Simulation summary

According to HSE06+D3(BJ), a sheet of ZrMoSe4 (space group Cm) (1 layer) has a calculated minimum direct band gap of 0.838 eV.

At the HISS level, orthorhombic Pb₂SeTe (space group Pmn2₁, #31) shows a calculated minimum direct band gap of 1.091 eV. In the lab, PbSe0.5Te0.5 (alloy, Fm-3m) shows a band gap of 0.3 eV (300 K, optical gap).

At the HSE level, the (112̄0) surface plane of rhombohedral Ga₃Al₂N₂As₃ (space group R3m, #160) (5.5 Å slab) shows a calculated minimum direct band gap of 1.205 eV.

At the HSE level, the (100) surface plane of tetragonal Cs₂GeCl₅Br (space group I4mm, #107) (7.3 Å slab) shows a calculated minimum direct band gap of 3.519 eV.

At the HSE level, the (11-20) surface of KLiPdCl6 (space group P312) (6.3 Å film) shows a calculated minimum direct band gap of 3.279 eV.

At the GW (G0W0@r2SCAN) level, a two-dimensional structure of monoclinic SbS₂ (space group C2/m, #12) (1 ML) shows a calculated minimum direct band gap of 2.989 eV.

At the GW (G0W0@r2SCAN) level, the (110) surface of K2Pt (space group Fm-3m) (10.6 Å film) shows a calculated minimum direct band gap of 2.493 eV.

At the GAM level, boron oxide-II shows a calculated minimum direct band gap of 8.967 eV.

At the optPBE-vdW level, the (112̄0) surface plane of trigonal YScCu₂O₄ (space group P3̄m1, #164) (5.0 Å slab) shows a calculated minimum direct band gap of 1.661 eV.

At the WC level, rhombohedral CsICl₆ (space group R3̄m, #166) shows a calculated minimum direct band gap of 2.448 eV.

At the sX-LDA level, a sheet of CoAsO4 (space group C2/m) (2 layers) shows a calculated minimum direct band gap of 5.266 eV.

At the r2SCAN+D3(BJ)-ATM level, the (100) surface plane of tetragonal KAgSe (space group P4/nmm, #129) (13.3 Å slab) shows a calculated minimum direct band gap of 0.908 eV.

At the N12-SX level, the (010) surface plane of monoclinic RbGaP (space group C2/m, #12) (9.9 Å slab) shows a calculated minimum direct band gap of 1.209 eV.

According to HSE, hexagonal tungsten ditelluride (WTe₂) (space group P6̄m2, #187) has a calculated minimum direct band gap of 1.373 eV.

At the HSEsol level, the (100) surface plane of orthorhombic sodium iodate (NaIO₃) (space group Pnma, #62) (9.6 Å slab) shows a calculated minimum direct band gap of 5.056 eV.

At the HSE level, the (001) surface plane of B-tantalum pentoxide (space group C2/c, #15) (13.4 Å slab) shows a calculated minimum direct band gap of 4.171 eV. Experiment gives bulk Ta2O5 (Amm2) a band gap of 4.0 eV (powder, diffuse reflectance).

According to HSE, the (101̄1) surface plane of hexagonal SrBi₂O₆ (space group P6₃/mcm, #193) (6.6 Å slab) has a calculated minimum direct band gap of 2.532 eV.

According to HSE, the (110) surface plane of orthorhombic sodium peroxide (NaO) (space group Cmce, #64) (8.6 Å slab) has a calculated minimum direct band gap of 3.220 eV.

According to HISS, monoclinic Pb₅S₂SeTe₂ (space group C2/m, #12) has a calculated minimum direct band gap of 1.069 eV.

According to HSE, the (010) surface plane of orthorhombic In₅PAsSb₃ (space group Imm2, #44) (6.7 Å slab) has a calculated minimum direct band gap of 1.012 eV.

According to HSE, the (100) surface plane of tetragonal In₃GaP₄ (space group I4̄2m, #121) (8.7 Å slab) has a calculated minimum direct band gap of 1.631 eV. Measurements on In0.75Ga0.25P (P63mc) find a band gap of 1.6 eV (nanostructure, 10 K, photoluminescence assigned to band-to-band emission).

At the HSE03 level, orthorhombic gallium vanadate (GaVO₄) (space group Cmcm, #63) shows a calculated minimum direct band gap of 4.718 eV and a harmonic mean of the directional hole effective masses of 1.749 m₀.

At the HISS level, a two-dimensional structure of monoclinic vanadium oxytrifluoride (VOF₃) (space group P2₁/c, #14) (1 ML) shows a calculated minimum direct band gap of 6.443 eV.

According to LDA, trigonal LiLuSTe (space group P3m1, #156) has a calculated minimum direct band gap of 2.466 eV.

At the HSE12 level, the (100) surface plane of tetragonal Na₃GaI₄ (space group I4/mmm, #139) (9.6 Å slab) shows a calculated minimum direct band gap of 3.378 eV.

According to GGA-PBEsol, the (110) surface plane of monoclinic strontium pyrovanadate (Sr₂V₂O₇) (space group C2/m, #12) (11.8 Å slab) has a calculated minimum direct band gap of 3.386 eV. When bulk Sr2V2O7 (P-1) is measured, the band gap is 2.97 eV (powder, UV-visible absorption edge).

According to GGA-PBEsol, the (10-11) surface of CaZn2Bi2 (space group P-3m1) (7.0 Å film) (remark: doubtful: the gap is so narrow that the bands may be crossed or inverted) has a calculated minimum direct band gap of 0.311 eV.

At the HSE06+D3(BJ) level, a two-dimensional structure of monoclinic Pt₂Se₃Te (space group P2₁/m, #11) (1 ML) shows a calculated minimum direct band gap of 1.295 eV.

According to GGA-PBEsol, the (110) surface plane of cubic Ba₂CaSeO₆ (space group Fm3̄m, #225) (8.7 Å slab) has a calculated minimum direct band gap of 1.823 eV.

At the r2SCAN+rVV10 level, monoclinic Sr₂In₂O₅ (space group C2/m, #12) shows a calculated minimum direct band gap of 2.522 eV.

According to HISS, a (010) slab of Cs₂HOCl (thickness: approx. 9 Å, indexing: ordered cell, substitution: Rb for outermost Cs) has a calculated minimum direct band gap of 5.376 eV.

At the HSE level, the (010) surface of Tl2Cu2HfS4 (space group C2/m) (7.4 Å film) shows a calculated minimum direct band gap of 2.411 eV.